crystal & space group & theory & remark & cell volume per atom [A^3/atom] & experiment \\
\hline
CaZrO3 & R-3 & DFT-PBEsol & - & 13 & CaZrO3 (Pm-3m): volume = 12.99 Å³/atom (diffraction) \\
Tm2Au2In & P4/mbm & DFT-PBEsol & - & 23 & - \\
CsMgAgS2 & Cmme & WC & - & 26 & - \\
Rh3Ni4 & I4/mmm & DFT-r2SCAN & doubtful & 12 & - \\